Simulation summary

compound	space group	system	method	remark	bulk modulus [GPa]	experiment
Ti₄Mo₂CN	P3̄m1	-	SevenNet-0 (machine-learned potential)	doubtful: it relaxed to a cell whose proportions differ from the given one's by over 8%	207	-
LaAg₃B₂	P6/mmm	-	DFT (PBEsol)	-	129	-
In₃Sn	I4/mmm	-	PET-OMat-S (machine-learned potential)	-	38	-
Cd₂TiSnO₆	R3	-	DFT (PBEsol)	-	153	-
2H-CuGaO2	P63/mmc	-	PET-OMAD-S (machine-learned potential)	-	162	CuGaO2 (delafossite, R-3m): bulk modulus = 202 GPa (powder)
Ca₃CdHg₂	P3̄m1	-	DFT (PBEsol)	-	40	-
Ta₃VC₂	P3m1	-	PET-OMat-S (machine-learned potential)	-	230	-
ZrSiC₂	P3m1	-	DFT (PBEsol)	-	165	-
wurtzite BP	P63mc	at 4 GPa	DFT (PBEsol)	-	185	BP (F-43m) at ambient pressure: bulk modulus = 172 GPa
HfTaNb2C4	P4/mmm	-	DFT (PBEsol)	-	309	-
AlBN₂	R3m	-	PET-OMAD-S (machine-learned potential)	-	249	-
pyrite-type ruthenium diselenide	-	at 1.5 GPa	PET-OMAD-S (machine-learned potential)	-	153	-
CsCl-type RhIn	-	-	DFT-LDA	-	188	-
B1 potassium hydride	-	-	DFT (PBE)	-	14	bulk modulus = 15.6 GPa (powder, high-pressure X-ray diffraction)
rutile magnesium difluoride	-	-	DFT (PBEsol)	-	98	bulk modulus = 101.9 GPa (298 K, ultrasonic pulse superposition)
rock salt potassium bromide	-	-	DFT (PBEsol)	-	16	bulk modulus = 15 GPa
Y₂CdHg	P4/mmm	-	PET-OMAD-S (machine-learned potential)	-	63	-
zinc-blende GaAs	F-43m	-1% biaxial strain in the (001) plane	DFT (PBEsol)	-	74	unstrained GaAs (cubic, F-43m): bulk modulus = 75 GPa
In₄P₃Bi	P4̄3m	-	DFT (PBEsol)	-	56	-
NbRh3	Pm-3m	-	PET-MAD-S 1.6 (machine-learned potential)	-	239	-
double perovskite caesium silver indium bromide	Fm3̄m	-	r2SCAN meta-GGA	-	27	-
GaAlO₃	R3m	-1% biaxial strain in the (0001) plane	PBE+D3(BJ)	-	107	-
alpha-quartz SiO2	P3221	-	DFT (PBEsol)	-	32	bulk modulus = 38 GPa (α-quartz)
MgZnF₄	I4₁md	-	DFT (PBEsol)	-	107	-